{"formula": "HfVS4", "case": "sheet, -0.8% uniaxial strain in its plane, at right angles to a shortest lattice vector", "xc": "LDA", "work function φ [eV]": 5.92}
{"formula": "Ir₄SiGe", "sg": "P-6m2", "xc": "WC", "remark": "doubtful: it includes the strain energy of another functional's geometry", "formation energy from the elements [eV/atom]": -0.16}
{"formula": "In₃B₃P₅As", "sg": "P3m1", "case": "+2% uniaxial strain along [0001]", "xc": "PBE", "V/N [Å3/atom]": 19.1}
{"formula": "In₁₀GaSn", "sg": "C2", "xc": "PBE", "formation energy from the elements [eV/atom]": 0.02}
{"formula": "GaBAs₂", "sg": "R3m", "case": "+1% biaxial strain in the (10-10) plane", "xc": "mBJ", "computed band gap [eV]": 0.69}
{"formula": "rutile GeO₂", "sg": "P4₂/mnm", "case": "+2% uniaxial strain along [100]", "xc": "PBEsol", "V/N [Å3/atom]": 9.5, "expt.": "unstrained GeO2 (P42/mnm): volume = 9.21 Å³/atom (diffraction)"}
{"formula": "BiPb₂TaO₆", "sg": "Fm-3m", "xc": "PBEsol", "lowest zone-center optical phonon frequency (negative if imaginary) [cm⁻¹]": -212.7}
{"formula": "AlGaP₂", "sg": "Pmm2", "xc": "PBE", "formation energy from the elements [eV/atom]": -0.52}
{"formula": "RuCoTi2Si8", "sg": "P2/m", "xc": "PET-OMat-S (machine-learned potential)", "lowest zone-center optical phonon frequency (negative if imaginary) [cm⁻¹]": -109.2}
{"formula": "MgCdZnO₃", "sg": "P3m1", "xc": "revPBE", "V/N [Å3/atom]": 14.1}
{"formula": "zinc blende InAs", "sg": "F-43m", "case": "+2% uniaxial strain along [111]", "xc": "r2SCAN", "remark": "without LO-TO splitting", "ω_max(Γ) [cm⁻¹]": 207, "expt.": "unstrained InAs (F-43m): highest zone-centre phonon = 217 cm⁻¹ (at room temperature, by Raman scattering)"}
{"formula": "SrCaO₂", "sg": "R-3m", "xc": "HSE06@PBE", "computed band gap [eV]": 5.18}
{"formula": "BaPbO₂S", "sg": "P4/mmm", "case": "at 1.5 GPa", "xc": "RPBE", "remark": "doubtful", "DOS within ~0.2 eV of EF [states/eV per atom]": 0.263}
{"formula": "TaAsCl", "sg": "R3m", "xc": "LDA", "computed band gap [eV]": 0.00}
{"formula": "K3NaS2O8", "sg": "P-3m1", "xc": "r2SCAN", "G_Hill [GPa]": 23.46, "Young's modulus (Voigt–Reuss–Hill average) [GPa]": 58.43, "C11 [GPa]": 73.35, "C12 [GPa]": 26.45, "C13 [GPa]": 15.19}
{"formula": "TiPb2S6", "sg": "P-3m1", "case": "-1.5% biaxial strain in the (0001) plane", "xc": "PBE+D3(BJ)", "out-of-plane strain normal to (0001) [%]": 1.421}
{"formula": "CaCu5-type SrCu5", "sg": "P6/mmm", "case": "+4.5% biaxial strain in the (0001) plane, other dimensions held", "xc": "r2SCAN", "mean nearest-neighbour (NN) spacing [Å]": 2.641, "distance from copper to the closest atom in its first coordination shell [Å]": 2.537, "distance from Cu to its farthest first-shell neighbor [Å]": 2.740}
{"formula": "Hf2FePt3", "sg": "R-3m", "xc": "MACE-MPA-0 (machine-learned potential)", "remark": "without LO-TO splitting", "ω_max(Γ) [cm⁻¹]": 309}
{"formula": "InGaAlAs₃", "sg": "P3m1", "xc": "GFN1-xTB (tight binding)", "G_Hill [GPa]": 17.61, "Young's modulus (Voigt–Reuss–Hill average) [GPa]": 48.15, "C11 [GPa]": 92.36, "C12 [GPa]": 45.92, "C13 [GPa]": 42.66, "C33 [GPa]": 96.85}
{"formula": "CoNiGeSi", "sg": "Pmm2", "case": "+2.4% uniaxial strain along [001]", "xc": "PBEsol", "lattice parameter along the a axis [Å]": 2.940, "unit-cell parameter b [Å]": 3.331, "c [Å]": 4.868, "mass per unit volume [g/cm3]": 7.605, "mean nearest-neighbour (NN) spacing [Å]": 2.372, "distance from cobalt to the closest atom in its first coordination shell [Å]": 2.377}
{"formula": "Hf2VRh", "sg": "I41/amd", "xc": "LAK", "remark": "doubtful: it includes the strain energy of another functional's geometry", "energy measured from that of the P4/mmm ordering with an unlike-pair fraction of 33% [meV/atom]": 1.595}
{"formula": "Cd₃Zn₂S₃Se₂", "sg": "Cm", "xc": "PET-OMAD-S (machine-learned potential)", "V/N [Å3/atom]": 23.6}
{"formula": "SrCaRu₂O₆", "sg": "I-42m", "case": "+1.5% uniaxial strain along [110]", "xc": "PBEsol", "DOS within ~0.2 eV of EF [states/eV per atom]": 0.761, "spin polarization near the Fermi level [%]": -24.88, "maximum local spin moment [Bohr magnetons]": 0.252, "strain energy per atom [meV/atom]": 1.121, "axial stress under uniaxial loading (tensile positive) [GPa]": 0.281}
{"formula": "AgBi₂", "sg": "I4/mmm", "xc": "PET-MAD-S 1.6 (machine-learned potential)", "remark": "without LO-TO splitting", "ω_max(Γ) [cm⁻¹]": 93}